Calculated properties

formula, space group, system, functional, result, expt.
HfZrN2, P-6m2, "-3.6% biaxial strain in the (0001) plane, other dimensions held", PET-MAD-S 1.6 (machine-learned potential), energy difference ΔE with respect to the unstrained lattice 57.84 meV per atom; mean biaxial stress (tension positive) -24.55 GPa, -
intermetallic In2Al, I4/mmm, -, optB88-vdW, density of states N(E) averaged over approximately EF ± 0.2 eV 0.472 states/eV per atom, -
PbSi5N8, Pm, -, PBE, Pb-site bond length averaged over the 4 nearest neighbours 2.095 Å, -
Sc2GaY2N5 (scandium gallium yttrium nitride), I4/mmm, -, PBEsol, average volume per atom 12.3 Å³ per atom, -
carborundum, P63/mmc, -, GFN1-xTB (tight binding), average volume per atom 17.4 Å³ per atom, SiC (R3m): volume 10.33 Å³/atom (diffraction)
ordered Hf0.5Ti0.5O2, I41/amd, -, LDA, average volume per atom 9.6 Å³ per atom, -
NbVN2 (niobium vanadium nitride), P-6m2, -, MACE-MPA-0 (machine-learned potential), average volume per atom 9.8 Å³ per atom, -
Rb4SrSe2F2, P4/mmm, -, PBE+D3(BJ), enthalpy of formation -1.62 eV per atom, -
Li2CrO2, P-3m1, -, MACE-MPA-0 (machine-learned potential), average volume per atom 9.6 Å³ per atom, -
GaAl5N4As2, P3m1, -, PET-OMAD-S (machine-learned potential), enthalpy of formation -0.66 eV per atom, -
ordered Ga2S1.5Te1.5, Immm, pressurized to 2 GPa, LDA, a-axis length 3.690 Å; cell length b 5.551 Å; cell parameter along the c axis 19.98 Å; mass density 6.150 g/cm³; average nearest-neighbor distance ⟨dNN⟩ 2.583 Å, -
Na2NiVO4 (sodium nickel vanadium oxide), Imma, -, PBE+U, largest local magnetic moment (spin contribution) 1.760 μ_B, -
Sn2S3Se, P3m1, -1% biaxial strain in the (0001) plane, PET-OMat-S+D3(BJ) (machine-learned potential), energy difference ΔE with respect to the unstrained lattice 2.122 meV per atom; mean biaxial stress (tension positive) -1.486 GPa, -
RuAl2, Fddd, -, HSE06, calculated lowest direct bandgap 1.703 eV, -
barium silicide, Pnma, -, PBEsol, a-axis length 8.873 Å; cell length b 6.652 Å; cell parameter along the c axis 11.40 Å; mass density 3.820 g/cm³; average nearest-neighbor distance ⟨dNN⟩ 2.722 Å, "a = 8.92, b = 6.75, c = 11.57 Å (diffraction, on the paper's own axes), density 3.68 g/cm³ (orthorhombic BaSi2 type)"
Cu2PbSnTe4 (copper lead tin telluride), I-4, -, SevenNet-0 (machine-learned potential), softest optical mode frequency at q = 0 (negative if unstable) 27.91 cm-1, -